Computed values

| Crystal | Symmetry | System | Functional | Remark | Result | observed |
|---|---|---|---|---|---|---|
| HfCo3B2 | P6/mmm | - | GGA-PBE | - | a-axis lattice constant 4.808 angstrom; length of lattice vector c 3.061 angstrom; D_calc 10.21 g/cm³; avg. NN distance r_NN 2.184 angstrom | a = 4.84, c = 3.036 Å (diffraction) |
| TiVHg | I4mm | on the lattice of ScVHg | GGA-PBE | doubtful: the cells may be in different spin or electronic states, so their differences needn't come from the stated change | mean density of states in a window of roughly ±0.2 eV centred on E_F 1.370 states/eV per atom; avg. Fermi velocity v_F 1.943 10⁵ m/s | - |
| rock-salt CdSe | - | - | GGA-PBEsol | - | Voigt-Reuss-Hill Poisson ratio ν_VRH 0.314; v_L (polycrystal) 3.986 km/s; transverse acoustic velocity v_T in polycrystalline form 2.074 km/s; θ_D from elastic constants 245.2 K | CdSe (P63mc): Poisson's ratio 0.37, longitudinal speed of sound 3.57 km/s (single crystal, low temperature, resonant Brillouin scattering), Debye temperature 181 K; CdSe (hexagonal, class 6mm, P63mc): transverse speed of sound 1.54 km/s (piezoelectrically stiffened shear mode v4D) |
| Y2ScInN4 | I-4m2 | - | PET-MAD-S 1.6 (machine-learned potential) | - | average volume per atom 13.4 A^3/atom | - |
| SnPbSSe | R3m | - | PET-OMAD-S (machine-learned potential) | - | average volume per atom 26.0 A^3/atom | - |
| FeCoB2 | Pmn21 | - | GGA-PBEsol | - | net magnetization 0.26 μ_B/atom | - |
| GeSi4 | R3m | -1.5% biaxial strain in the (0001) plane | GGA-PBEsol | - | theoretical energy gap 0.28 eV | Si0.8Ge0.2 (alloy, amorphous): optical gap 1.62 eV (film, hydrogenated (a-Si1-xGex:H), glow discharge) |
| orthorhombic La2TiO5 | - | under biaxial strain of +2% in the (001) plane | GGA-PBEsol | - | a-axis lattice constant 11.18 angstrom; b lattice parameter 3.980 angstrom; length of lattice vector c 11.08 angstrom; D_calc 5.467 g/cm³; avg. NN distance r_NN 2.059 angstrom; minimum first-shell distance around La 2.341 angstrom | La2TiO5 (Pnma): a = 11.007, b = 3.944, c = 11.4 Å (293 K, diffraction, on the paper's own axes); unstrained La2TiO5 (Pnma): density 5500 kg/m³, or 5.5 g/cm³ |